RbAlAs (C2/m) was studied in DFT-PBEsol, where its hole conductivity effective mass (directional harmonic mean) equals 0.412 m_e. Rb4CuAgP2 (C2/m) ((1,1) superlattice) was studied in DFT-PBEsol, where its hole conductivity effective mass (directional harmonic mean) equals 1.552 m_e. cubic CaSiO3 perovskite (Pm-3m) was studied in DFT (LDA), where its hole conductivity effective mass (directional harmonic mean) equals 0.857 m_e. Within TASK, NaCaSb (F-43m) (remark: doubtful) is found to have a hole conductivity effective mass (directional harmonic mean) of 1.969 m_e. Mg2SnSiN4 (Cm) ((1,1) superlattice) was studied in AK13 (remark: doubtful), where its hole conductivity effective mass (directional harmonic mean) equals 1.954 m_e. Within DFT-PBEsol, wurtzite AlN (P6_3mc) (remark: doubtful: two programs disagree under PBEsol) is found to have a hole conductivity effective mass (directional harmonic mean) of 0.679 m_e. SrLiSbTe3 (P2_1/m) was studied in DFT-r2SCAN (remark: doubtful), where its hole conductivity effective mass (directional harmonic mean) equals 0.586 m_e. GaVO4 (P2/c) was studied in DFT-r2SCAN (remark: doubtful), where its hole conductivity effective mass (directional harmonic mean) equals 1.112 m_e. α-AgGaO2 (R-3m) was studied in r2SCAN+D4 (remark: doubtful), where its hole conductivity effective mass (directional harmonic mean) equals 0.718 m_e. When ZnS (P63mc) is measured, the hole mass is 0.49 m_e (in the basal plane, top). wurtzite ZnS (P63mc) was studied in DFT (LDA), where its hole conductivity effective mass (directional harmonic mean) equals 0.412 m_e. Within DFT-r2SCAN, Cs2CAs2 (C2/m) (remark: doubtful) is found to have a hole conductivity effective mass (directional harmonic mean) of 1.452 m_e. Ba2SrMgSe4 (P2/m) was studied in BEEF-vdW, where its hole conductivity effective mass (directional harmonic mean) equals 0.458 m_e. Within DFT-r2SCAN, Ag2AlGaO4 (P-3m1) ((1,1) superlattice) (remark: doubtful) is found to have a hole conductivity effective mass (directional harmonic mean) of 2.513 m_e. BaSrLa2N2O2 (R3m) ((1,1) superlattice) was studied in DFT-r2SCAN, where its hole conductivity effective mass (directional harmonic mean) equals 1.629 m_e. Within DFT-r2SCAN, CdHgC2N4 (R-3m) (1 + 1 superlattice) (remark: doubtful) is found to have a hole conductivity effective mass (directional harmonic mean) of 0.795 m_e. Within DFT-PBEsol, SrSbO2Cl (P2_1/m) is found to have a hole conductivity effective mass (directional harmonic mean) of 1.289 m_e. Within DFT-r2SCAN, Cd3Zn3SeSTe4 (Pm) (1 + 1 superlattice) is found to have a hole conductivity effective mass (directional harmonic mean) of 0.242 m_e. Ba4CuAuAs2 (P4/nmm) (2 + 2 superlattice) was studied in DFT-PBEsol (remark: doubtful: the k-points may have missed a band edge, or a crossing of bands), where its hole conductivity effective mass (directional harmonic mean) equals 0.194 m_e. Ba2CuAgSb2 (P-3m1) ((2,2) superlattice) was studied in DFT-HSE06, where its hole conductivity effective mass (directional harmonic mean) equals 0.124 m_e. Within AM05, SrLiBiTe3 (P21/m) is found to have a hole conductivity effective mass (directional harmonic mean) of 0.662 m_e. Within DFT (LDA), BaMgPH (P3m1) is found to have a hole conductivity effective mass (directional harmonic mean) of 0.496 m_e. AcHClI (R3m) was studied in LMBJ (remark: doubtful), where its hole conductivity effective mass (directional harmonic mean) equals 3.131 m_e. Al2SeSBr2 (Pm) was studied in TPSS (remark: doubtful), where its hole conductivity effective mass (directional harmonic mean) equals 1.061 m_e. Within DFT-PBEsol, Cs2PtH2 (I4/mmm) (remark: doubtful) is found to have a hole conductivity effective mass (directional harmonic mean) of 1.038 m_e.